Computed values

Within RPBE, rock-salt sodium iodide is found to have a volume of 37.3 Å^3/atom. When it is measured, the volume is 33.90 Å³/atom (diffraction).
Bi2TeSe [P3m1, #156] (under biaxial strain of +2.25% in the (0001) plane) was studied in GFN1-xTB (tight binding), where its volume equals 28.8 Å^3/atom.
Within SevenNet-l3i5 (machine-learned potential), Ge3Sb2S3Te3 [Cm] (+0.75% biaxial strain in the (100) plane) is found to have a volume of 28.9 Å^3/atom.
Within rev-vdW-DF2, MoTeO6 [Pmn21] (-1.5% biaxial strain in the (010) plane) is found to have a volume of 12.0 Å^3/atom.